| compound | symmetry | system | theory | result | measured |
|---|---|---|---|---|---|
| In2GaAlSb3As | Cm | - | PET-OMAD-S (machine-learned potential) | bulk elastic modulus 47 GPa | - |
| orthorhombic MoNi3 | Pmmn | - | DFT (LDA) | average volume per atom 11 Å³ per atom | volume = 11.90 Å³/atom (diffraction) |
| monoclinic ordered PdTe0.5Se1.5 | P2_1 | - | DFT-PBE | unit cell dimension a 6.060 angstrom; cell length b 5.863 angstrom; lattice parameter c 8.740 angstrom; ρ 6.177 g cm⁻³; mean nearest-neighbour (NN) spacing 2.478 angstrom; conventional-cell β 91.87 ° | - |
| monoclinic GaAl5PAs5 | Pm | - | HSE06@PBE | theoretical widest band gap in the vicinity of the Fermi level 1.997 eV; theoretical E_gap (HOMO-LUMO) 1.997 eV | - |
| orthorhombic Hf2ZrC3 | Immm | - | DFT-PBEsol | average nearest-neighbor distance around Hf (CN = 6) 2.309 angstrom | - |
| hexagonal CaMgSi (calcium magnesium silicide) | P-6m2 | (11-20) surface plane, 6.9 Å thick film | DFT-PBEsol | work function φ 3.7 eV | - |
| (100)-oriented orthorhombic ordered InAs0.6Sb0.4 surface | Imm2 | 9.0 Å thick film | DFT-PBE | surface energy σ 0.4 J m⁻² | - |
| monoclinic Sn2PbSi2Ge5 | C2 | - | MACE-MPA-0 (machine-learned potential) | average volume per atom 26 Å³ per atom | - |